According to DFT (LDA), V5ZrC4 [#156] (at the lattice parameters of ZrTi5C4) (remark: doubtful: a control may not isolate what it is meant to, or may not be quite as described) has a near-Fermi-level density of states (DOS, window half-width ≈ 0.2 eV) of 0.857 states/eV per atom.
When C10H10Br2O2 (Cc) is measured, the volume is 11.84 Å³/atom (295 K, diffraction). According to HSE06+D3, C10H10Br2O2 [Cc] has a mean atomic volume of 11.3 Å3/atom.
At the r2SCAN+rVV10 level, Co3Si [P63/mmc] (-3% uniaxial strain along [1-100]) shows a mean atomic volume of 9.9 Å3/atom.
At the DFT (r2SCAN) level, Nb3Ta8 [#12] (-2% (001) biaxial strain) shows an a-axis length of 15.23 Å, a length of lattice vector b of 4.569 Å, a length of lattice vector c of 5.618 Å, a mass per unit volume of 14.67 g/cm³, a mean nearest-neighbour distance of 2.813 Å and a min. Nb–1NN distance of 2.801 Å.
At the SOGGA level, NbLi3S2Se2 [#35] shows a calculated E_g of 2.46 eV.
At the DFT-PBEsol level, V2HfC2 [#71] shows a lowest optical phonon frequency at Γ (imaginary shown as negative) of 157.6 cm⁻¹.
At the DFT-PBEsol level, InAu6Ge [#139] shows a near-Fermi-level density of states (DOS, window half-width ≈ 0.2 eV) of 0.302 states/eV per atom.
Experimentally, C7H9N (C2/c) at ambient pressure has a volume of 9.41 Å³/atom (150 K, diffraction). According to PET-MAD-S 1.6+D3(BJ) (machine-learned potential), C7H9N [#15] (at 1.5 GPa) has a mean atomic volume of 7.9 Å3/atom.
According to PET-OMAD-S (machine-learned potential), In2Ca3Ge4 [#12] has a bulk modulus B of 48 GPa.
At the DFT-PBEsol level, Sc2YSe3 [#164] shows a formation enthalpy of -1.72 eV/atom.
According to hybrid DFT (HSE06), Ba2Sr2Se3Te [I4/mmm] (at 6 GPa) (remark: doubtful) has a harmonic mean of the directional hole effective masses of 0.379 mₑ.
According to hybrid DFT (HSE06), ScPd3 [Pm-3m] (on the lattice of CmPd3) has a near-Fermi-level density of states (DOS, window half-width ≈ 0.4 eV) of 0.379 states/eV per atom.